Calculated properties

DFT (PBEsol) run on rhombohedral CdMgO6Sn2 (R3), +1% biaxial strain in the (0001) plane finished: strain normal to the (0001) plane = -0.883 %
DFT (PBEsol) run on Ba2CuS3 (P-6), at 6 GPa finished: largest spin moment on one atom = 0.000 μB
DFT (PBE) run on cubic Cl3CsTl (Fm-3m) (remark: doubtful: it includes the strain energy of another functional's geometry) finished: formation energy = -1.37 eV/atom
HSE06+D3(BJ) run on hexagonal O2Si (P6222) finished: theoretical smallest direct gap = 7.628 eV; vs measured: O2Si (P42/mnm): optical gap 8.75 eV (single crystal, 290 K, optical absorption threshold)